Calculations on nickel digermanide (Cmce) ((001) biaxial strain, ε = -1%) with r²SCAN (remark: doubtful) yield an E(ε) − E(0) of 2.470 meV atom⁻¹.

Calculations on tin(IV) oxide (I4/m) (under uniaxial strain of -0.8% in the [001] direction) with GGA-PBE yield an average volume per atom of 15.7 Å^3/atom. Experiment gives unstrained SnO2 (P42/mnm) a volume of 11.91 Å³/atom (diffraction).

Calculations on TbNi3Al9 (R32) with GGA-PBE yield an average volume per atom of 16.2 Å^3/atom.

Calculations on Sr2ZrGeO6 (Fm-3m) (on the lattice of Sr2ZrSnO6) with HSE06@PBE yield a calculated Eg^dir of 5.209 eV.

With PBE+D3(BJ), we obtain for Cd3Mg3S5Se (P3m1) an average electron effective mass of 0.21 mₑ.

With DFT-LDA, we obtain for Mg4P2Se (P4/mmm) an average volume per atom of 20.6 Å^3/atom.

With PET-OMat-S (machine-learned potential), we obtain for SnAgNaBaSe4 (C2) an average volume per atom of 30.1 Å^3/atom.

Calculations on Zn3MgS2Se2 (P3m1) (under 8 GPa pressure) with PBE+D3(BJ) yield an average electron effective mass of 0.18 mₑ.

Calculations on AlCu7Ag8 (P3m1) (under uniaxial strain of +0.75% in the [11-20] direction) with EAM (force field) yield an average volume per atom of 15.2 Å^3/atom.

With rSCAN, we obtain for AlPbS2F (P4/mmm) a calculated Eg^dir of 1.118 eV.

Calculations on HfGeSi2O8 (P3m1) (under 3 GPa pressure) with HSE06@PBE yield a calculated E_gap of 6.09 eV.

With rSCAN, we obtain for rock-salt tantalum(III) nitride a density of electronic states g(E) within roughly 0.2 eV on either side of the Fermi level of 0.401 states/eV per atom.

Calculations on LuScO2Br2 (P4mm) with GGA-PBEsol (remark: doubtful: it includes the strain energy of another functional's geometry) yield a heat of formation of -2.97 eV atom⁻¹.

With PET-MAD-S 1.6 (machine-learned potential), we obtain for wurtzite zinc monosulfide (P63mc) ((10-10) biaxial strain, ε = +1.5%) an E(ε) − E(0) of 3.805 meV atom⁻¹ and a mean in-plane stress σ∥ (positive = tensile) of 2.014 GPa.

Calculations on KSbO3 (Pnma) with r²SCAN+D3(BJ) yield a calculated E_gap of 0.25 eV.

With PET-MAD-S 1.6 (machine-learned potential), we obtain for Ga6AsSb5 (Cm) a lowest zone-center optical phonon frequency (negative if imaginary) of 49.16 1/cm.

With GGA-PBE, we obtain for a two-dimensional (2D) nanosheet of SnZrS2Se2 (+1.2% in-plane biaxial strain) a vacuum work function of 6.04 eV.

Calculations on GeSi3C3Sn (Pm) with PET-MAD-S 1.6 (machine-learned potential) yield an average volume per atom of 15.3 Å^3/atom.

Calculations on B20 cobalt monogermanide (P213) with PW91 yield an average volume per atom of 12.6 Å^3/atom.

With DFT-LDA, we obtain for ZrO2 (Pca21) (at 7.5 GPa) a calculated Eg^dir of 3.907 eV. As measured, ZrO2 (monoclinic, P21/c) at ambient pressure has a smallest direct gap of 5.3 eV (electron energy loss spectroscopy).

With GGA-PBE, we obtain for PtNiSi (P63/mmc) an average volume per atom of 12.9 Å^3/atom.

With rev-vdW-DF2, we obtain for Re2O4Cl5 (P1) (+1.5% biaxial strain in the (001) plane) (remark: doubtful) a hole effective mass mh* harmonically averaged over directions of 6.173 mₑ.

With rev-vdW-DF2, we obtain for Al2SeS (P-6m2) a heat of formation of -0.87 eV atom⁻¹.

Calculations on a sheet of GeSb2Te4 (+1.5% biaxial strain in its plane) with GGA-PBE yield an E(ε) − E(0) of 2.933 meV atom⁻¹ and an average in-plane stress (tensile positive) of 1.518 N/m.